DFT results

When orthorhombic Nb<sub>15</sub>CoB<sub>16</sub> (Cmm2, orthorhombic) is calculated with r²SCAN, the volume per atom is 11.3 Å^3/atom.
When InP3 (R-3m) is measured, the volume is 19.79 Å³/atom (diffraction). When rhombohedral InP<sub>3</sub> (R-3m, rhombohedral) is calculated with r²SCAN+rVV10, the volume per atom is 20.0 Å^3/atom.
We ran r²SCAN on rhombohedral Nb<sub>6</sub>Pd<sub>7</sub> (R-3m, rhombohedral) (non-spin-polarized) and found that its mass density is 10.16 g/cc, its cohesive energy per atom is 5.33 eV per atom and its N(E<sub>F</sub>) is 1.111 per eV per atom.
Measurements on Hf2Si (I4/mcm) find a formation enthalpy of -190 kJ/mol (298 K). When tetragonal Hf<sub>2</sub>Si (I4/mcm, tetragonal) is calculated with PBEsol, the formation enthalpy is -0.80 eV per atom.
When tetragonal V<sub>3</sub>Si<sub>2</sub> (P4/mbm, tetragonal) is calculated with PBEsol, the mass density is 5.42 g/cc, the energy above the convex hull of competing phases is 87 meV atom⁻¹ and the N(E<sub>F</sub>) is 0.98 per eV per atom.
When orthorhombic Ti<sub>5</sub>Ge<sub>2</sub>Si<sub>2</sub> (Cmce, orthorhombic) is calculated with r²SCAN, the formation enthalpy is -0.75 eV per atom.
When rhombohedral AgAsO<sub>3</sub> (R-3, rhombohedral) is calculated with derived from a search for surface states (r²SCAN+rVV10) (remark: may differ on a face or cut of like energy), the semi-local surface gap normalised to the bulk value, E<sub>g</sub>,surf/E<sub>g</sub>,bulk is 100 %.
When orthorhombic Ag<sub>3</sub>TeSe<sub>4</sub> (Cmmm, orthorhombic) is calculated with r²SCAN+rVV10, the mass density is 7.30 g/cc, the energy above the convex hull of competing phases is 24 meV atom⁻¹, the cohesive energy per atom is 2.91 eV per atom and the N(E<sub>F</sub>) is 0.45 per eV per atom.
We ran HSE06 on rhombohedral RbTaCl<sub>6</sub> (R-3, rhombohedral) and found that its theoretical electronic band gap is 3.96 eV.
We ran r²SCAN+rVV10 on orthorhombic CdAs<sub>2</sub> (Pna2<sub>1</sub>, orthorhombic) (elements: metals) and found that its lowest antisite pair formation energy is 1.86 eV.
We ran r²SCAN+rVV10 on tetragonal MgCdSi<sub>2</sub>P<sub>4</sub> (I-4, tetragonal) and found that its formation enthalpy is -0.40 eV per atom.
We ran r²SCANh on orthorhombic Ba<sub>8</sub>Sr<sub>8</sub>PbTi<sub>15</sub>O<sub>48</sub> (Imm2, orthorhombic) and found that its formation enthalpy is -3.34 eV per atom.
When cubic CoPt<sub>7</sub> (Fm-3m, cubic) is calculated with r²SCAN, the formation enthalpy is -0.08 eV per atom.
When orthorhombic Cd<sub>3</sub>O<sub>2</sub>S (Cmc2<sub>1</sub>, orthorhombic) is calculated with r²SCAN (remark: no self-trapped carrier was found), the energy gain on self-trapping of an excess electron is 0.00 eV and the self-trapping energy of a metal- or metalloid-centered electron polaron is 0.00 eV.
We ran r²SCAN on orthorhombic SrLu<sub>2</sub>S<sub>4</sub> (Pnma, orthorhombic) and found that its net magnetization is 0.00 μ_B/atom.
When cubic Ba<sub>3</sub>Nb<sub>4</sub>O<sub>12</sub> (Im-3m, cubic) is calculated with a search for hops corrected in HSE06 (with a learned potential, which alone relaxed some or all structures), the HSE06-calculated migration energy E<sub>m</sub> of Cu_i along the easiest route is 4.025 eV.